Simulation summary

* Pt$_{5}$Fe (No. 65): AM05 electronic DOS in a window of about ±0.2 eV centered on the Fermi energy 1.008 states/eV per atom, spin polarisation near the Fermi level -18.74 %, highest spin magnetic moment among all atomic sites 3.186 μ_B
* Co$_{8}$Pd (No. 139), (001) biaxial strain, ε = +1%: DFT (PBEsol) electronic DOS in a window of about ±0.2 eV centered on the Fermi energy 1.052 states/eV per atom, spin polarisation near the Fermi level -71.19 %, highest spin magnetic moment among all atomic sites 1.737 μ_B, E$_{strain}$ 1.955 meV atom⁻¹, average in-plane normal stress (+ tensile, − compressive) 2.696 GPa
* AuSrP (No. 187): BEEF-vdW electronic DOS in a window of about ±0.2 eV centered on the Fermi energy 0.097 states/eV per atom
* VRu$_{2}$WC$_{4}$ (No. 25): LAK electronic DOS in a window of about ±0.2 eV centered on the Fermi energy 0.187 states/eV per atom
* IrNiCu (I4mm), at 5 GPa: DFT-LDA electronic DOS in a window of about ±0.2 eV centered on the Fermi energy 1.207 states/eV per atom, mean magnitude of the group velocity on the Fermi surface 2.802 10⁵ m/s
* CoRuCaAs$_{2}$ (No. 119): DFT (PBEsol) electronic DOS in a window of about ±0.2 eV centered on the Fermi energy 0.457 states/eV per atom, G$_{H}$ 35.76 GPa, Young's modulus (Voigt–Reuss–Hill average) 91.10 GPa, elastic stiffness coefficient c$_{11}$ 196.5 GPa, elastic stiffness coefficient c$_{12}$ 89.38 GPa, elastic stiffness coefficient c$_{13}$ 63.85 GPa
* cubic perovskite CaFeO3 (Pm-3m): WC electronic DOS in a window of about ±0.2 eV centered on the Fermi energy 0.211 states/eV per atom, spin polarisation near the Fermi level -31.93 %, highest spin magnetic moment among all atomic sites 2.798 μ_B; vs experimental value: CaFeO3 (Pnma): ordered moment 3.5 μB (for Fe, the larger of two Fe moments, in a spiral model, at 15 K, by neutron diffraction, on a powder)
* NbGa (Cmcm): DFT-LDA electronic DOS in a window of about ±0.2 eV centered on the Fermi energy 0.271 states/eV per atom, mean magnitude of the group velocity on the Fermi surface 4.481 10⁵ m/s
* V5Ga (Cmmm), on the lattice of V5Si: r2SCAN meta-GGA electronic DOS in a window of about ±0.2 eV centered on the Fermi energy 1.015 states/eV per atom
* Cu$_{2}$SrBaSi$_{2}$ (No. 164): r2SCAN meta-GGA electronic DOS in a window of about ±0.2 eV centered on the Fermi energy 0.654 states/eV per atom, direction-averaged ω$_{p}$ 4.700 eV, bare in-plane plasma frequency ω$_{p}$,ab 5.676 eV, Drude ħω_p (c-axis component) 1.349 eV, directionally averaged resistivity–mean free path product 12.90 10⁻¹⁶ Ω m², bulk resistivity × MFP, basal plane 9.157 10⁻¹⁶ Ω m²
* Ga$_{3}$AlAsBi$_{3}$ (No. 25), cell parameters taken from Ga$_{3}$AlAsSb$_{3}$: DFT (PBEsol) electronic DOS in a window of about ±0.2 eV centered on the Fermi energy 0.035 states/eV per atom
* vanadium monohydride (No. 66), cell parameters taken from TaH: DFT (PBEsol) electronic DOS in a window of about ±0.2 eV centered on the Fermi energy 0.498 states/eV per atom, mean magnitude of the group velocity on the Fermi surface 3.113 10⁵ m/s, direction-averaged ω$_{p}$ 3.923 eV, directionally averaged resistivity–mean free path product 12.36 10⁻¹⁶ Ω m²
* CuBaSiGe$_{2}$ (No. 107): LAK electronic DOS in a window of about ±0.2 eV centered on the Fermi energy 0.176 states/eV per atom
* SnCuAg (No. 38): r2SCAN+SOC electronic DOS in a window of about ±0.2 eV centered on the Fermi energy 0.308 states/eV per atom, mean magnitude of the group velocity on the Fermi surface 10.20 10⁵ m/s
* VCa$_{2}$O$_{4}$ (No. 139): rMS-RPBEl electronic DOS in a window of about ±0.2 eV centered on the Fermi energy 0.293 states/eV per atom, spin polarisation near the Fermi level 95.10 %, highest spin magnetic moment among all atomic sites 0.981 μ_B
* AuTi$_{4}$AsC$_{2}$ (No. 187): DFT-LDA electronic DOS in a window of about ±0.2 eV centered on the Fermi energy 0.686 states/eV per atom
* HfLuN (No. 187), cell parameters taken from ScHfN: r2SCAN meta-GGA electronic DOS in a window of about ±0.2 eV centered on the Fermi energy 0.312 states/eV per atom
* trinickel silicide (No. 221), +6.75% [110]/[001] shear strain: r2SCAN meta-GGA electronic DOS in a window of about ±0.2 eV centered on the Fermi energy 0.543 states/eV per atom, mean magnitude of the group velocity on the Fermi surface 1.621 10⁵ m/s, E$_{strain}$ 22.17 meV atom⁻¹, shear stress 10.14 GPa
* MnSi$_{4}$ (No. 229), cell parameters taken from MnGe$_{4}$: r2SCAN meta-GGA electronic DOS in a window of about ±0.2 eV centered on the Fermi energy 0.476 states/eV per atom, spin polarisation near the Fermi level 21.79 %, highest spin magnetic moment among all atomic sites 3.051 μ_B
* Ta$_{2}$WNbSi$_{4}$ (No. 25): r2SCAN+D3(BJ)+SOC electronic DOS in a window of about ±0.2 eV centered on the Fermi energy 0.419 states/eV per atom
* Mo$_{2}$VTa$_{3}$ (No. 123): HISS+SOC electronic DOS in a window of about ±0.2 eV centered on the Fermi energy 0.747 states/eV per atom
* PtNiTa$_{6}$ (No. 200): DFT (PBEsol) electronic DOS in a window of about ±0.2 eV centered on the Fermi energy 1.014 states/eV per atom
* RhPbCl$_{6}$ (No. 166): HSE06 hybrid DFT electronic DOS in a window of about ±0.2 eV centered on the Fermi energy 0.364 states/eV per atom
* Ru$_{3}$Mo$_{2}$ (No. 139): DFT (PBEsol) electronic DOS in a window of about ±0.2 eV centered on the Fermi energy 1.246 states/eV per atom, direction-averaged ω$_{p}$ 4.206 eV, bare in-plane plasma frequency ω$_{p}$,ab 4.210 eV, Drude ħω_p (c-axis component) 4.197 eV, directionally averaged resistivity–mean free path product 9.000 10⁻¹⁶ Ω m², bulk resistivity × MFP, basal plane 8.717 10⁻¹⁶ Ω m²
* NbTaN$_{2}$ (No. 25): HSE06 hybrid DFT electronic DOS in a window of about ±0.2 eV centered on the Fermi energy 0.025 states/eV per atom
* WV$_{4}$ (No. 166): AM05 electronic DOS in a window of about ±0.2 eV centered on the Fermi energy 1.423 states/eV per atom
* dihafnium silicide (No. 140): r2SCAN+SOC electronic DOS in a window of about ±0.2 eV centered on the Fermi energy 0.343 states/eV per atom
* MnGaGe (P4/nmm): r2SCAN meta-GGA electronic DOS in a window of about ±0.2 eV centered on the Fermi energy 0.507 states/eV per atom, spin polarisation near the Fermi level -24.03 %, highest spin magnetic moment among all atomic sites 3.317 μ_B; vs experimental value: ordered moment 1.66 μB (Cu2Sb type, for Mn, M(I) site)
* La2PTe (P4/mmm): DFT (PBEsol) electronic DOS in a window of about ±0.2 eV centered on the Fermi energy 0.394 states/eV per atom, mean magnitude of the group velocity on the Fermi surface 6.578 10⁵ m/s, G$_{H}$ 38.18 GPa, Young's modulus (Voigt–Reuss–Hill average) 97.11 GPa, elastic stiffness coefficient c$_{11}$ 120.5 GPa, elastic stiffness coefficient c$_{12}$ 73.56 GPa
* AgZr$_{2}$Lu$_{2}$ (No. 139), cell parameters taken from Sc$_{2}$Zr$_{2}$Ag: DFT (PBEsol) electronic DOS in a window of about ±0.2 eV centered on the Fermi energy 1.059 states/eV per atom
* Co$_{4}$La$_{2}$Ge$_{3}$As (No. 38), cell parameters taken from La$_{2}$Co$_{4}$Sb$_{3}$As: DFT (PBEsol) electronic DOS in a window of about ±0.2 eV centered on the Fermi energy 0.758 states/eV per atom, spin polarisation near the Fermi level 15.30 %, highest spin magnetic moment among all atomic sites 0.727 μ_B
* ZnCo$_{2}$V (No. 123): OFR2 electronic DOS in a window of about ±0.2 eV centered on the Fermi energy 1.081 states/eV per atom, mean magnitude of the group velocity on the Fermi surface 1.773 10⁵ m/s